DFT results

formula & space group & case & theory & result & measured \\
\hline
RbRuOF4 & C2/m & - & r2SCAN+rVV10 & largest atomic moment 1.29 μB; magnetisation 0.00 T; lead of parallel spins over the best other order -264 meV per magnetic atom & - \\
tetragonal CoSr$_2$N$_2$ & I4/mmm & - & DFT (r2SCAN) & magnetic moment 0.00 μB/atom & - \\
orthorhombic WLuN$_3$ & Pna2$_1$ & - & hybrid DFT (HSE06) & calculated least direct gap 2.22 eV & - \\
rhombohedral Cu$_3$TbS$_3$ & R$\bar{3}$ & - & hybrid DFT (HSE06) & volume 17.9 Å³/atom & - \\
tetragonal AlGaFe$_2$ & I4/mmm & - & DFT (r2SCAN) & density 6.73 g/cm³; energy above competing phases 78 meV/atom; cohesive energy 4.05 eV/atom; states at Fermi level 0.38 per eV per atom & - \\
orthorhombic Zr$_2$SrBaO$_6$ & Imm2 & compare: mixture & PBE against the same mixture & energy in PBE above the mixture of its competing phases 11 meV per atom & - \\
β-salt of tartar & - & - & DFT-PBE & volume 16.5 Å³/atom & K2CO3 (P21/c): volume = 15.66 Å³/atom (diffraction) \\
cubic InAuTh & F$\bar{4}$3m & - & DFT (r2SCAN) & volume 27.3 Å³/atom & - \\
cubic AuCu$_4$Tb & F$\bar{4}$3m & - & DFT (r2SCAN) & formation energy -0.35 eV/atom & - \\
rhombohedral diiridium trisulfide & R$\bar{3}$c & - & DFT (r2SCAN) & shear modulus 97.6 GPa; Young's modulus 248 GPa & - \\
tetragonal CoSr$_2$O$_3$Cl & P4/nmm & - & DFT (r2SCAN) & volume 15.7 Å³/atom & volume = 15.57 Å³/atom (diffraction) \\
monoclinic divanadium pentoxide & Cc & - & DFT (r2SCAN) & formation energy -2.41 eV/atom & V2O5 (Pmmn): formation enthalpy = -1551 kJ/mol (powder, 298 K, standard enthalpy quoted from the CRC Handbook) \\
GeSiO4 & I41md & - & DFT (r2SCAN) & density 5.34 g/cm³; energy above competing phases 97 meV/atom; cohesive energy 5.64 eV/atom & - \\
cubic CaTlF$_3$ & Pm$\bar{3}$m & - & DD-r2SCANH with spin-orbit coupling & excess of the least direct gap over the band gap by DD-r2SCANH 0.00 eV & - \\
rhombohedral V$_2$CuNaO$_6$ & R$\bar{3}$ & - & the RPA on the volume (on PBEsol's orbitals) & volume by the RPA 10.57 Å³ per atom & - \\
cubic Sr$_3$PCl$_3$ & Pm$\bar{3}$m & - & HSE06's gap, shifted by Allen-Heine-Cardona theory (PBEsol) and a learned potential's expansion (of a structure that only it relaxed) & calculated band gap at 300 K 2.32 eV & - \\
trigonal YbNa$_3$F$_6$ & P$\bar{3}$1c & - & DFT (r2SCAN) & magnetic moment 0.10 μB/atom & - \\
orthorhombic RuPtK$_2$O$_6$ & Imma & - & DFT (r2SCAN) & volume 13.7 Å³/atom & - \\
hexagonal Be$_4$Re$_2$C$_3$ & P6$_3$/mmc & - & DFT (r2SCAN) & density 9.91 g/cm³; energy above competing phases 257 meV/atom; cohesive energy 5.92 eV/atom; states at Fermi level 0.25 per eV per atom & - \\
Cu4CrBr6Cl & F-43m & - & r2SCAN+U & magnetic moment 0.25 μB/atom & - \\
tetragonal niobium oxide trichloride & P$\bar{4}$2$_1$m & - & r2SCAN+rVV10 & share of O p in the valence edge 14 % & - \\
cubic titanium orthosilicate & F$\bar{4}$3m & - & DFT (r2SCAN) & strongest Raman line above 50 cm⁻¹ 1094 cm⁻¹; scattering efficiency of the strongest Raman line above 50 cm⁻¹ 47.5 10⁻⁹ per cm and steradian; scattering efficiency of all the Raman lines above 50 cm⁻¹, longitudinal ones aside 143.3 10⁻⁹ per cm and steradian; share of the strongest Raman line in the area of all above 50 cm⁻¹, longitudinal ones aside 33 %; highest vibration at Γ, without the longitudinal shift 1094 cm⁻¹ & - \\
NaHgAs & P63/mmc & - & DFT-PBE & magnetic moment 0.00 μB/atom & - \\
monoclinic ScCoF$_6$ & C2 & - & r2SCAN+U & density 3.37 g/cm³; energy above competing phases 10 meV/atom & - \\